First-principles data

Formula  Symmetry  System  measured  Functional  Remark  Result
Ta$_{2}$CoAl$_{3}$  R-3m  -  -  rVV10  -  DOS within ~0.2 eV of E$_{F}$ 0.824 states/eV per atom
Co2Ir  P-6m2  on the lattice of Ru2Ir  -  r2SCAN  -  DOS within ~0.2 eV of E$_{F}$ 0.809 states/eV per atom; spin polarisation of the electronic states near the Fermi level -49.41 %; max. atomic spin moment m$_{s}$ 2.171 μB
ScZrRu$_{2}$  Fm-3m  -  -  PBEsol  -  DOS within ~0.2 eV of E$_{F}$ 0.413 states/eV per atom; avg. Fermi velocity v$_{F}$ 6.781 10⁵ m/s; arithmetic mean of the Voigt and Reuss shear moduli 82.67 GPa; Young's modulus (Voigt–Reuss–Hill average) 215.5 GPa; c$_{11}$ 334.8 GPa; c$_{12}$ 106.7 GPa
Sc$_{3}$AlSi$_{2}$  Immm  +1.12% shear, axes [100] and [010]  -  PBEsol  -  DOS within ~0.2 eV of E$_{F}$ 0.587 states/eV per atom; E(ε) − E(0) 0.769 meV/atom; shear component of the stress tensor 1.201 GPa
La$_{2}$MgZnN  P4/mmm  pressure: 4.5 GPa  -  HISS  -  DOS within ~0.2 eV of E$_{F}$ 0.519 states/eV per atom
tantalum monoxide (TaO)  R-3m  in the VO lattice  -  WC  -  DOS within ~0.2 eV of E$_{F}$ 0.338 states/eV per atom; avg. Fermi velocity v$_{F}$ 9.710 10⁵ m/s
W$_{4}$C$_{3}$  Cmmm  in the V$_{4}$C$_{3}$ lattice  -  SCAN+rVV10  -  DOS within ~0.2 eV of E$_{F}$ 0.312 states/eV per atom
TiAgCu$_{2}$  I4/mmm  in the TiRhCu$_{2}$ lattice  -  r2SCAN  -  DOS within ~0.2 eV of E$_{F}$ 0.731 states/eV per atom; avg. Fermi velocity v$_{F}$ 2.771 10⁵ m/s; Drude ħω_p (rms average over x, y and z) 3.989 eV; ħω_p,ab 4.670 eV; orientation-averaged ρλ product 12.06 10⁻¹⁶ Ω m²; ρ$_{0λ}$ within the basal plane 9.091 10⁻¹⁶ Ω m²
Ca2BiSb2  Immm  -2.4% biaxial strain in the (100) plane  -  r2SCAN  -  DOS within ~0.2 eV of E$_{F}$ 0.375 states/eV per atom; E(ε) − E(0) 7.865 meV/atom; ⟨σ$_{∥}$⟩ (tension positive) -1.764 GPa
NbAl  P-6m2  -  -  LDA  -  DOS within ~0.2 eV of E$_{F}$ 0.750 states/eV per atom; avg. Fermi velocity v$_{F}$ 4.578 10⁵ m/s
SbO$_{2}$At  Cmcm  -  -  LDA  -  DOS within ~0.2 eV of E$_{F}$ 0.515 states/eV per atom
YZrPSe  R3m  -  -  LAK  -  DOS within ~0.2 eV of E$_{F}$ 0.269 states/eV per atom; avg. Fermi velocity v$_{F}$ 3.028 10⁵ m/s
Heusler VCo$_{2}$Al  -  -  ordered moment = 0.92 μB (for Co)  AM05  -  DOS within ~0.2 eV of E$_{F}$ 0.618 states/eV per atom; avg. Fermi velocity v$_{F}$ 2.182 10⁵ m/s; spin polarisation of the electronic states near the Fermi level 65.22 %; max. atomic spin moment m$_{s}$ 0.874 μB
TaMo$_{5}$  Cmmm  (001) in-plane biaxial strain of +2%, no out-of-plane cell relaxation  -  r2SCAN  -  DOS within ~0.2 eV of E$_{F}$ 0.493 states/eV per atom; E(ε) − E(0) 22.78 meV/atom; ⟨σ$_{∥}$⟩ (tension positive) 10.78 GPa
YTaB$_{4}$  P6/mmm  in the YVB$_{4}$ lattice  -  optB88-vdW  -  DOS within ~0.2 eV of E$_{F}$ 0.142 states/eV per atom
Ti$_{2}$TaRh$_{3}$  P4/mmm  -  -  LDA  -  DOS within ~0.2 eV of E$_{F}$ 1.033 states/eV per atom
La$_{3}$ZnIn$_{2}$  P4/mmm  (001) in-plane biaxial strain of +2.25%, no out-of-plane cell relaxation  -  LDA  -  DOS within ~0.2 eV of E$_{F}$ 0.888 states/eV per atom; E(ε) − E(0) 9.336 meV/atom; ⟨σ$_{∥}$⟩ (tension positive) 2.436 GPa
BaPtTe  P-6m2  -  -  N12  -  DOS within ~0.2 eV of E$_{F}$ 0.138 states/eV per atom
In$_{4}$NPAs$_{2}$  R3m  [1-100] axis strained uniaxially by -1%  -  LDA  -  DOS within ~0.2 eV of E$_{F}$ 0.097 states/eV per atom; E(ε) − E(0) 0.521 meV/atom; σ (uniaxial, tension positive) -0.733 GPa
2H-niobium disulphide  -  ε$_{biax}$ = -1.2% in the (0001) plane  -  LDA  -  DOS within ~0.2 eV of E$_{F}$ 0.821 states/eV per atom; E(ε) − E(0) 4.609 meV/atom; ⟨σ$_{∥}$⟩ (tension positive) -3.241 GPa
Sc2PtO2  I4/mmm  -  -  HSE06  doubtful  DOS within ~0.2 eV of E$_{F}$ 0.063 states/eV per atom
MnAu$_{5}$  P-62m  pressure: 3 GPa  -  r2SCAN  -  DOS within ~0.2 eV of E$_{F}$ 0.335 states/eV per atom; spin polarisation of the electronic states near the Fermi level -20.51 %; max. atomic spin moment m$_{s}$ 4.402 μB
Zr4N  Pm-3m  -  -  WC  -  DOS within ~0.2 eV of E$_{F}$ 0.833 states/eV per atom
CaScAu2Pb2  P-3m1  -  -  PBEsol  doubtful: it relaxed to a cell whose proportions differ from the given one's by over 8%  DOS within ~0.2 eV of E$_{F}$ 0.556 states/eV per atom; arithmetic mean of the Voigt and Reuss shear moduli 17.33 GPa; Young's modulus (Voigt–Reuss–Hill average) 47.32 GPa; c$_{11}$ 112.1 GPa; c$_{12}$ 63.15 GPa; c$_{13}$ 42.05 GPa
AlB2-type CrB2  P6/mmm  +0.75% biaxial strain in the (11-20) plane  unstrained CrB2 (hexagonal C32 (AlB2-type), P6/mmm): ordered moment = 0.5 μB (single crystal, for Cr, neutron scattering)  PBEsol  -  DOS within ~0.2 eV of E$_{F}$ 0.860 states/eV per atom; avg. Fermi velocity v$_{F}$ 2.642 10⁵ m/s; spin polarisation of the electronic states near the Fermi level 57.23 %; max. atomic spin moment m$_{s}$ 0.629 μB; E(ε) − E(0) 1.362 meV/atom; ⟨σ$_{∥}$⟩ (tension positive) 3.454 GPa
WC-type molybdenum phosphide  -  +3.6% shear, axes [11-20] and [0001]  -  WC  -  DOS within ~0.2 eV of E$_{F}$ 0.406 states/eV per atom; avg. Fermi velocity v$_{F}$ 6.007 10⁵ m/s
TiNbAs  P4/nmm  in the ScNbAs lattice  -  AM05  -  DOS within ~0.2 eV of E$_{F}$ 0.792 states/eV per atom
La$_{2}$Rh  R-3m  ε$_{biax}$ = -0.8% in the (0001) plane  -  rMGGAC  -  DOS within ~0.2 eV of E$_{F}$ 1.016 states/eV per atom; avg. Fermi velocity v$_{F}$ 3.449 10⁵ m/s
NbWSe$_{2}$Te$_{2}$  P3m1  -  -  optB86b-vdW  -  DOS within ~0.2 eV of E$_{F}$ 0.558 states/eV per atom
V$_{3}$P  Pm-3n  -  -  r2SCAN  doubtful: the average over energy may be far from the value at the Fermi level itself, and can even change the other way  DOS within ~0.2 eV of E$_{F}$ 0.591 states/eV per atom
BaMg$_{2}$In$_{2}$  I4/mmm  in the BaMg$_{2}$Au$_{2}$ lattice  -  MN15-L  -  DOS within ~0.2 eV of E$_{F}$ 0.630 states/eV per atom
chromium disilicide (CrSi$_{2}$)  I4/mmm  -  -  r²SCAN+SOC  -  DOS within ~0.2 eV of E$_{F}$ 0.060 states/eV per atom